Computed values

[r2SCAN] sulvanite-type Cu3S4Ta: average volume per atom = 20.7 Å3/atom
[r2SCAN] Ga7Rb (R-3m): net magnetization = 0.00 μB per atom
[r2SCAN] LaPd4Sb2 (P42/mnm): average volume per atom = 20.0 Å3/atom
[r2SCAN] As2SrTc4 (Cmmm): r2SCAN electron-phonon resistivity at 300 K in the lowest-resistivity direction, including any SOC correction = 30.78 μΩ cm
[r2SCAN] η-MgZn2 (P63/mmc): shear modulus = 42 GPa, E-modulus = 107 GPa [experiment: shear modulus = 32.6 GPa (single crystal, Hill average of measured single-crystal elastic constants), Young's modulus = 68.65 GPa (hexagonal Laves, polycrystal)]
[r2SCAN] Ba2BiIrO6 (R-3): average volume per atom = 15.3 Å3/atom
[r²SCANh] tetragonal GeO2: calculated smallest direct band-gap energy Eg,dir = 3.66 eV, calculated E_gap with SO coupling = 3.67 eV, density ρ = 6.30 g/cm^3, E_compound − E_competing phases = -498 meV/atom [experiment: band gap = 4.6 eV (rutile, single crystal, spectroscopic ellipsometry), band gap = 4.68 eV (rutile), density = 6.239 g/cm³ (tetragonal, 298 K)]
[r2SCAN] BaNiO3 (P6_3cm), NM calculation: heat of formation = -1.96 eV/atom
[HSE06] Tl2SnSb2S6 (P-3): calculated smallest direct band-gap energy Eg,dir = 1.89 eV, calculated E_gap with SO coupling = 1.70 eV
[r2SCAN] hexagonal Mn3Sn (P63/mmc), (11-20) surface: surface energy γ = 1.23 J/m²
[HSE06] Al2Ca5Sb6 (Pbam): calculated band-gap energy = 0.63 eV [experiment: band gap = 0.5 eV]
[r2SCAN] C2TiV (R-3m): r2SCAN resistivity of a square wire of width 8 nm at 300 K, including any spin-orbit correction = 38.8 μΩ cm, Drude relaxation time at 300 K (r2SCAN, with any spin-orbit correction) = 7.7 fs, phonon-limited resistivity at 77 K from the Ziman formula (r2SCAN, including any spin-orbit correction) = 1.85 μΩ cm, Drude plasma frequency from r2SCAN, SOC-corrected where applicable = 4.85 eV, temperature coefficient of the phonon-limited resistivity at 300 K = 0.465 % per K, resistivity anisotropy ρ_max/ρ_min (r2SCAN, with any spin-orbit correction) = 1.16
[r2SCAN] B4O11Sc2Sr2 (P-1): average volume per atom = 11.6 Å3/atom [experiment: volume = 11.60 Å³/atom (diffraction)]
[r2SCAN] NRe2Zr4 (Fd-3m): density ρ = 10.42 g/cm^3, E_compound − E_competing phases = 68 meV/atom, cohesive energy Ec = 6.82 eV/atom, density of states at the Fermi level = 0.62 per eV per atom
[HSE06] Mg4O19Ta6 (I23): calculated smallest direct band-gap energy Eg,dir = 4.53 eV
[r2SCAN] RhSSb (P2_13), (100) face: ionization potential = 5.03 eV
[r2SCAN] Mo5Ge3 (I4/mcm), (211) surface: surface energy γ = 1.92 J/m²
[r²SCAN+U with independent particles and HSE06's gap, at long wavelengths] distorted trirutile CrO6Ta2, gap: HSE06, wavelength: 193, thickness: 500: independent-particle refractive index in the long-wavelength limit = 2.60, independent-particle birefringence Δn in the long-wavelength limit = 0.223
[isotropic Eliashberg theory in PBEsol] CuRhV6 (Pm-3): superconducting critical temperature Tc from the isotropic Eliashberg equations = 1.5 K
[r2SCAN] Ca2O6RuY (Pc): bulk elastic modulus = 144 GPa
[a photodiode's simulation (drift-diffusion, with HSE06's gap and carriers and r²SCAN's spectrum)] AgAlHg2Se4 (I-4), wavelength: 940, thickness: 600, diameter: 5, bias: 1.2, gap: HSE06, bands: hse06: PD bandwidth = 21.99 GHz, quantum efficiency at a wavelength of 940 nm = 93 %, bandwidth-efficiency product (BEP) = 20.38 GHz, photocurrent density at saturation = 6260.6 A/cm²
[r²SCAN+DMFT at 600 K with no U on the anions, paramagnetic, from the conductivity under 0.5 eV] K2NiF4-type Ba2O4Ru: ħω_p (DMFT, σ(ω) integrated from 0 to 0.5 eV) = 2.54 eV
[r²SCAN+D4] As10Se3 (R-3m): heat of formation = -0.03 eV/atom
[G0W0 with spin-orbit coupling] ordered In0.5Al0.5P (P-4m2): calculated band-gap energy = 2.40 eV [experiment: In0.5Al0.5P (alloy, F-43m): smallest direct gap = 2.61 eV (film, 6e+17 carriers per cm³, p-type cladding layer in laser structure, photoreflectance)]